* TaInO4 [F-43m]: r2SCAN meta-GGA mean atomic volume 29.4 A^3/atom; vs observed: TaInO4 (P2/c): volume = 11.98 Å³/atom (diffraction)
* AlInCu2SeS3 [P1]: r2SCAN+D3(BJ)-ATM directionally averaged hole effective mass (harmonic mean) 0.549 m0, Cu2InAlS4–Cu2InAlSe4 mixing energy (I-4 endmembers as reference) 3.556 meV per atom
* InAl2BN4 [P-42m]: MS2 mean atomic volume 10.2 A^3/atom
* AlAg4Ti [Cmmm]: optB86b-vdW (remark: doubtful: it includes the strain energy of another functional's geometry) ΔH_f -0.05 eV/atom